Benchmark for B27 YCu

Debye temperature
- experiment: 260 K (calorimetric, calorimetry 2-80 K)
- calculated, r2SCAN: 247 K